DFT results

revM06 predicts that TiNa2O3 (Imm2) has a theoretical smallest direct gap of 7.439 eV. In experiments on SiC (cubic, F-43m), the smallest direct gap is 6.0 eV (300 K). MGGAC gives moissanite-6H (silicon carbide) a theoretical smallest direct gap of 3.892 eV. DD-r2SCANH gives BaMg2As2O8 (R-3) (at 4.5 GPa) a theoretical smallest direct gap of 7.637 eV. GW (G0W0 from HSE06) gives In2YNaCl6 (R3) a theoretical smallest direct gap of 6.040 eV. HSE06 predicts that ZnCd2MgO4 (R3m) has a theoretical smallest direct gap of 1.553 eV. GW (G0W0 from HSE06) predicts that silicon diselenide (SiSe2) (Ibam) (at 6 GPa) has a theoretical smallest direct gap of 3.009 eV. HSEsol predicts that SbAsP6 (R3) has a theoretical smallest direct gap of 1.394 eV. PBEsol+U gives Bi2Ca2O7 (P-1) a theoretical smallest direct gap of 0.871 eV. r2SCAN gives Ba3B2Hf3O12 (P-62m) a theoretical smallest direct gap of 4.370 eV. optB88-vdW predicts that ordered SiS0.5Se1.5 (C2) has a theoretical smallest direct gap of 2.564 eV. In the lab, unstrained AlAs (zinc blende, F-43m) shows a smallest direct gap of 2.9 eV (photoresponse of surface barrier contact). RS-DDH predicts that wurtzite aluminum arsenide (-2.4% uniaxial strain along [0001]) has a theoretical smallest direct gap of 2.158 eV. HSE03 gives ordered In0.25Al0.75N (P3m1) (at 4 GPa) a theoretical smallest direct gap of 2.404 eV.